Computed values

CdMg₂CaO₄ [Cmmm], (001) in-plane biaxial strain of +3% | vdW-DF2 | calculated min. direct gap 2.242 eV
NbTa₂AsSb₂ [Amm2] | PET-OMAD-S (machine-learned potential) | mean atomic volume 19.5 Å^3/atom
ordered Ge₀.₅Sn₀.₅PbC [I-4m2] | DFT-PBEsol (remark: without LO-TO splitting) | highest-frequency Γ mode without LO–TO splitting 552 cm⁻¹
GaAu₃Ba₂ [Pmm2] | optB86b-vdW | electronic density of states near the Fermi level (within about 0.2 eV) 0.579 states/eV per atom
Sn₃Ru₆TaZr₂ [Cmmm] | HSE12s | mean atomic volume 16.3 Å^3/atom
Ni₃Nb₂Ti [P4/mmm] | DFT-PBEsol | electronic density of states near the Fermi level (within about 0.4 eV) 1.039 states/eV per atom | max. Γ phonon freq. (computed cell) 314.5 cm⁻¹
Sb₂S₃ [P2₁/c], (010) in-plane biaxial strain of -1.6% | rVV10 | minimum optical phonon frequency ω_min at the Γ point (imaginary modes negative) 24.62 cm⁻¹
AlInCdSe₃Te [P1] | r2SCAN+D3(BJ)-ATM | m_e* 0.18 m_0
NaSrTlCl6 [P312] | MACE-MPA-0 (machine-learned potential) | bulk modulus B_0 14 GPa
V7Rh [Im-3m] | DFT (LDA) | mean atomic volume 12.5 Å^3/atom
IrIn2 [Fm-3m] | N12 | formation energy per atom -0.10 eV atom⁻¹
NbW₄Ta₂ [R-3m] | DFT-PBEsol | G_Hill 103.0 GPa | VRH Young's modulus 273.8 GPa | elastic stiffness c11 399.0 GPa | elastic stiffness c12 197.8 GPa | elastic stiffness c13 207.3 GPa | elastic stiffness c33 384.4 GPa
RuRb₄O₄ [C2/m], shear strain of +1.12% between the [100] and [010] directions | r2SCAN+D3(BJ)-ATM | total magnetic moment per atom 0.22 μB per atom
TaRh [P21/m] | WC | electronic density of states near the Fermi level (within about 0.2 eV) 0.672 states/eV per atom | mean magnitude of the group velocity on the Fermi surface 4.549 10⁵ m/s
Cu₂CaSe₂ [P-3m1] | SevenNet-0 (machine-learned potential) | mean atomic volume 19.9 Å^3/atom
SnNiCuSc [F-43m] | DFT-PBEsol (remark: without LO-TO splitting) | highest-frequency Γ mode without LO–TO splitting 241 cm⁻¹
Ti₂SiAsTe₂ [P-4m2] | HSE06+D3(BJ) | electronic density of states near the Fermi level (within about 0.2 eV) 0.271 states/eV per atom | G_Hill 55.81 GPa | VRH Young's modulus 134.1 GPa | elastic stiffness c11 208.1 GPa | elastic stiffness c12 64.00 GPa | elastic stiffness c13 44.45 GPa
WGeSi [Cmmm] | DFT-r2SCAN | mean atomic volume 14.2 Å^3/atom
cubic BAs [F-43m], +0.8% uniaxial strain along [110] | PET-OMat-S (machine-learned potential) | mean atomic volume 14.1 Å^3/atom; vs lab value: unstrained BAs (F-43m): volume 13.63 Å³/atom (diffraction)
ZnCoBa₂O₂Se₂ [P3m1], in the Sr₂CoZnO₂Se₂ lattice | DFT-HSE06 | calculated energy gap 2.56 eV
MoTi₅ [Cmmm] | WC | electronic density of states near the Fermi level (within about 0.2 eV) 1.424 states/eV per atom
Al₃Cu₂Ru [P-3m1] | PET-MAD-S 1.6 (machine-learned potential) (remark: without LO-TO splitting) | highest-frequency Γ mode without LO–TO splitting 332 cm⁻¹
SnCa₃Sr₃S₈ [R-3m] | DD-r2SCANH+SOC | calculated energy gap 2.78 eV
V4Co4SiGe3 [P-43m], at 16 GPa | DFT-r2SCAN (remark: without LO-TO splitting) | highest-frequency Γ mode without LO–TO splitting 433 cm⁻¹
anti-CdI2-type Ta₂C, (11-20) plane strained biaxially by +1.6%, remaining dimensions unchanged | MACE-MPA-0 (machine-learned potential) (remark: without LO-TO splitting) | highest-frequency Γ mode without LO–TO splitting 544 cm⁻¹
InGaZnO4 [R3m], at 16 GPa | MACE-MPA-0 (machine-learned potential) | mean atomic volume 11.2 Å^3/atom
MgCN2 [R-3m], -1% biaxial strain in the (0001) plane | DFT-r2SCAN | energy difference ΔE with respect to the unstrained lattice 1.282 meV/atom | average in-plane stress (tensile positive) -1.928 GPa
PdYLiSi [F-43m] | DFT-PBEsol | formation energy per atom -0.74 eV atom⁻¹
NiO [R-3m], -2.25% strain applied along the [11-20] axis | LDA+U | mean atomic volume 8.2 Å^3/atom; vs lab value: unstrained NiO (Fm-3m): volume 9.08 Å³/atom (diffraction)
Sn₂NiBaGe [I4mm], in the SrNiSn₂Ge lattice | DFT-r2SCAN | out-of-plane (c-axis) ρλ product 25.27 10⁻¹⁶ Ω m²
GaAl₂YN₄ [Pm] | DFT-r2SCAN | mean atomic volume 12.4 Å^3/atom
W2Co3Al [Cmmm], -2.4% biaxial strain in the (001) plane | EAM (force field) (remark: doubtful: it relaxed to a cell whose proportions differ from the given one's by over 8%) | mean atomic volume 13.5 Å^3/atom